{"formula": "Ho2C2Te", "sg": "C2/m, No. 12", "case": "temperature: 300, grain: 20", "xc": "Boltzmann equation in r²SCAN", "r2SCAN Boltzmann-equation mean phonon linewidth relative to frequency at 300 K [%]": 1.58, "Wigner coherence term as a fraction of the total lattice thermal conductivity at 300 K (r2SCAN, Boltzmann transport) [%]": 1.00}
{"formula": "Al3CuNd", "sg": "I4mm, No. 107", "xc": "r²SCAN, for the best-conducting or the mean polarisation", "remark": "above a zero of ε1 at 0.95 eV that is too damped to count", "energy of the lowest-lying plasmon mode for the most conducting or the mean polarization [eV]": 14.01}
{"formula": "CrAgSe2", "sg": "R3m, No. 160", "xc": "Boltzmann equation in r²SCAN", "r2SCAN Boltzmann-equation mean phonon linewidth relative to frequency at 300 K [%]": 32.74}
{"formula": "InAuTi6", "sg": "Pm-3, No. 200", "xc": "DFT-PBEsol", "bulk modulus B_0 [GPa]": 134}
{"formula": "SnMnCo2 (1 1 0)", "sg": "Fm-3m, No. 225", "xc": "r²SCAN+rVV10", "surface energy [J m⁻²]": 2.07}
{"formula": "Zn2Sr3As4", "sg": "C2/m, No. 12", "xc": "r²SCAN, for the best-conducting or the mean polarisation", "photon energy at which the imaginary part of the interband dielectric function reaches 1 (highest-conductivity polarization or polarization average) [eV]": 1.09}
{"formula": "La5Te5S2", "sg": "C2/m, No. 12", "xc": "r²SCAN+rVV10", "V/N [Å³/atom]": 33.2}
{"formula": "Zn2Te3O8", "sg": "C2/c, No. 15", "case": "gap: HSE06, wavelength: 589, thickness: 500", "xc": "r²SCAN with independent particles and HSE06's gap", "polarization anisotropy of the absorption onset [eV]": 0.05, "absorption coefficient at 589 nm [per μm]": 0.00, "theoretical maximum solar cell efficiency for a film 500 nm thick [%]": 0.0, "IPA optical dielectric constant": 4.05, "Abbe coefficient": 26.8}
{"formula": "Ta2Ni3Ga", "sg": "P63/mmc", "xc": "DFT-r2SCAN", "G [GPa]": 95, "elastic modulus (E) [GPa]": 249}
{"formula": "MnK4Cl6 (11-20)", "sg": "R-3c, No. 167", "xc": "DFT-r2SCAN", "ionization potential [eV]": 4.99}
{"formula": "WVMg2O6", "sg": "P1, No. 1", "xc": "r²SCAN+U+rVV10", "wavenumber of the softest optical phonon [cm-1]": 200}
{"formula": "Zn2HgMg2Se5", "sg": "Cmc2_1, No. 36", "case": "temperature: 600, bands: hse06, carriers: holes, doping: 19", "xc": "strained cells' stresses (r²SCAN+rVV10)", "P-wave modulus M as provided to AMSET [GPa]": 83}
{"formula": "AuTa2 (2 2 1)", "sg": "P4_2/mnm, No. 136", "xc": "DFT-r2SCAN", "surface energy [J m⁻²]": 2.44}
{"formula": "Nd5AsS5", "sg": "C2/m, No. 12", "xc": "DFT-r2SCAN", "product λ⟨ω²⟩ of EPC constant and mean square phonon frequency [meV²]": 118, "Allen-Dynes logarithmic average frequency ω_ln (r2SCAN, any SOC correction included) [meV]": 16.4}
{"formula": "Cu3PS4", "sg": "Pmn21", "xc": "DFT-r2SCAN", "κ_lat along the a axis at 300 K from the phonon Boltzmann equation in r2SCAN [W/m·K]": 4.36, "b-axis κ_l at T = 300 K obtained by solving the BTE with the r²SCAN functional [W/m·K]": 4.22, "c-axis lattice thermal conductivity at 300 K from the Boltzmann transport equation with r2SCAN [W/m·K]": 6.00, "cutoff MFP giving half of the total lattice thermal conductivity at 300 K by the BTE with the r2SCAN meta-GGA [nm]": 150.0, "isotopically pure average lattice thermal conductivity at 300 K (r2SCAN, BTE) [W/m·K]": 4.88, "Γ_4ph/Γ_total of heat-carrying phonons at 300 K (r2SCAN, BTE) [%]": 12.2}
{"formula": "Sc4S3", "sg": "Cmmm, No. 65", "xc": "phonons alone in PBEsol, at 300 K", "electron mean free path λ (300 K) [nm]": 6.2}
{"formula": "WMg3N4", "sg": "Pmn2_1, No. 31", "xc": "evGW0 from r²SCAN", "minimum direct band gap (evGW0) [eV]": 5.62}
{"formula": "Al3Se2S2", "sg": "C2/m, No. 12", "xc": "DFT-r2SCAN", "total magnetic moment per atom [μB per atom]": 0.00}
{"formula": "Bi2AlGa", "sg": "R3m, No. 160", "xc": "Boltzmann equation in r²SCAN+rVV10", "remark": "without scattering by electrons; metallic, and in good metals electrons carry most of the heat; the lattice part leaves out scattering by electrons, so may be too high", "ratio of κ_L in the most conductive direction to that in the least conductive at 300 K (Boltzmann transport, r²SCAN)": 1.08, "lowest principal lattice thermal conductivity at 300 K from the phonon Boltzmann equation with r2SCAN force constants [W/m·K]": 16.39, "mean phonon thermal conductivity κ_ph at 300 K calculated using r2SCAN with van der Waals corrections [W/m·K]": 17.3}
{"formula": "Bi2TeSe2", "sg": "Pnma, No. 62", "xc": "r²SCAN+rVV10", "V/N [Å³/atom]": 31.6, "observed": "Bi2TeSe2 (R-3m): volume 29.43 Å³/atom (diffraction)"}
{"formula": "CdRuY2", "sg": "P4/mmm, No. 123", "xc": "DFT-r2SCAN", "phonon contribution to the resistivity at T = 300 K along the best-conducting axis [micro-ohm cm]": 15.17}
{"formula": "In2Lu4O9", "sg": "P-3c1, No. 165", "xc": "r²SCAN+rVV10", "theoretical density [g/cc]": 8.98, "formation energy with respect to competing phases [meV per atom]": 49, "E_coh [eV per atom]": 6.48}
{"formula": "Y2Hf2N3", "sg": "C2/m", "case": "(31-1) surface", "xc": "DFT-r2SCAN", "WF [eV]": 3.03}
{"formula": "LiInCr4S8", "sg": "F-43m", "xc": "DFT-r2SCAN", "remark": "without scattering by spins", "κ_lat along the a axis at 300 K from the phonon Boltzmann equation in r2SCAN [W/m·K]": 15.23, "b-axis κ_l at T = 300 K obtained by solving the BTE with the r²SCAN functional [W/m·K]": 15.23, "c-axis lattice thermal conductivity at 300 K from the Boltzmann transport equation with r2SCAN [W/m·K]": 15.23, "isotopically pure average lattice thermal conductivity at 300 K (r2SCAN, BTE) [W/m·K]": 15.40, "r2SCAN Boltzmann-transport lattice thermal conductivity κ_l along the best-conducting direction at 300 K [W/m·K]": 15.23}